Computed values

Q: What does PET-OMat-S+D3(BJ) (machine-learned potential) give for ordered AlSb0.25As0.75 (P-43m)?
A: The Hill shear modulus is 34.88 GPa, the Hill Young's modulus EH is 89.23 GPa, the highest phonon frequency at q = 0 for the cell used in the calculation is 386.6 cm⁻¹, the alloy formation enthalpy from the F-43m parent compounds AlAs and AlSb is 24.91 meV per atom, the Hill-averaged Poisson ratio is 0.279 and the empirically estimated Vickers hardness is 5.267 GPa.

In the lab, GaN (hexagonal (C6v)) shows a band gap of 3.5 eV (single crystal, direct).
Task: estimate the revPBE0 result for GaN (P42/mnm).
Answer: calculated band gap 3.92 eV

Task: estimate the r2SCAN result for AlB4N5 (R3m).
Answer: unit-cell parameter a 2.672 angstrom, lattice constant c 32.86 angstrom, mass density 3.440 g/cm3, mean distance to the closest neighbouring atom 1.569 angstrom, minimum first-shell coordination distance d_min of Al 1.738 angstrom and largest Al–ligand distance in the first coordination shell 1.882 angstrom

Task: estimate the PBEsol result for Rb2LiTlI4 (P2/m).
Answer: mean atomic volume 40.8 Å³ per atom

Q: What does r2SCAN give for AlB2N3 (P3m1) (+1% biaxial strain in the (11-20) plane)?
A: The total energy per atom referenced to zero strain is 3.065 meV per atom and the avg. in-plane stress (+ = tension) is 6.945 GPa.

Task: estimate the HSE06 result for NbCrCo (Imma) (at 3 GPa).
Answer: mean atomic volume 12.7 Å³ per atom

Task: estimate the SCAN+rVV10 result for ZrPd5Ga (P4/mmm).
Answer: mean density of states in a window of roughly ±0.2 eV centred on EF 0.160 states/eV per atom

Task: estimate the r2SCAN result for ordered Sr0.5Ca0.5AgP (P-3m1).
Answer: calculated band gap 0.51 eV

Q: What does MACE-MPA-0 (machine-learned potential) give for Nb2Pd (I4/mcm) (-1.6% biaxial strain in the (001) plane)?
A: The mean atomic volume is 17.3 Å³ per atom.

Task: estimate the LAK result for CrMnAl (I4mm).
Answer: mean atomic volume 12.1 Å³ per atom

When AlN (F-43m) is measured, the highest zone-centre phonon is 646 cm⁻¹ (film, infrared spectroscopic ellipsometry).
Q: What does LDA give for 3C-AlN (remark: without LO-TO splitting)?
A: The highest-frequency Γ mode without LO–TO splitting is 664 cm⁻¹.

As measured, CuGaS2 (I-42d) has a Debye temperature of 356 K (limit T to 0 K).
Q: What does PBEsol give for chalcopyrite CuGaS2?
A: The C44 is 52.40 GPa, the highest phonon frequency at q = 0 for the cell used in the calculation is 355.1 cm⁻¹, the Hill-averaged Poisson ratio is 0.310, the polycrystalline longitudinal elastic wave velocity vl is 5.550 km/s, the vt (polycrystal) is 2.912 km/s and the Debye temperature ΘD from the average sound velocity is 368.0 K.

Task: estimate the HISS result for Cd2SnO4 (Pbam).
Answer: calculated band gap 3.00 eV

Q: What does PBEsol give for KBaLaWO6 (F-43m)?
A: The lowest zone-center optical phonon frequency (negative if imaginary) is -118.1 cm⁻¹.

Task: estimate the LDA (VWN) result for Tl2Ga2S3Te (P3m1).
Answer: calculated lowest direct bandgap 0.344 eV

Measurements on unstrained TeO2 (P41212) find a volume of 14.66 Å³/atom (diffraction).
Q: What does r2SCAN give for alpha-TeO2 (P41212) (-1% biaxial strain in the (110) plane)?
A: The mean atomic volume is 14.8 Å³ per atom.

Task: estimate the PBEsol result for Cu3Te2 (R32) (on the lattice of Pd3Te2).
Answer: out-of-plane (c-axis) ρλ product 11.97 10⁻¹⁶ Ω m²

Task: estimate the LDA result for NiCu3 (Pm-3m).
Answer: mean atomic volume 10.6 Å³ per atom

Task: estimate the MS1 result for rhombohedral LaAlO3 (R-3c) (-0.8% uniaxial strain along [0001]).
Answer: total energy per atom referenced to zero strain 0.900 meV per atom and stress along the uniaxial loading direction (positive for tension) -3.033 GPa

Task: estimate the r2SCAN result for ScRh2CuB (P4/mmm).
Answer: mean atomic volume 13.4 Å³ per atom

Task: estimate the HSE06 result for RbLaTl2I6 (R3).
Answer: mean atomic volume 52.1 Å³ per atom

Q: What does PBEsol give for L10 VPt (+3% biaxial strain in the (100) plane)?
A: The lowest zone-center optical phonon frequency (negative if imaginary) is 144.5 cm⁻¹.

Task: estimate the HSE06 result for Ga7AlAs7Bi (R3m).
Answer: calculated band gap 0.00 eV

Task: estimate the PBEsol result for Mg3Pb3Se5Te (P3m1) (on the lattice of Mg3Cd3Se5Te).
Answer: lowest zone-center optical phonon frequency (negative if imaginary) -32.70 cm⁻¹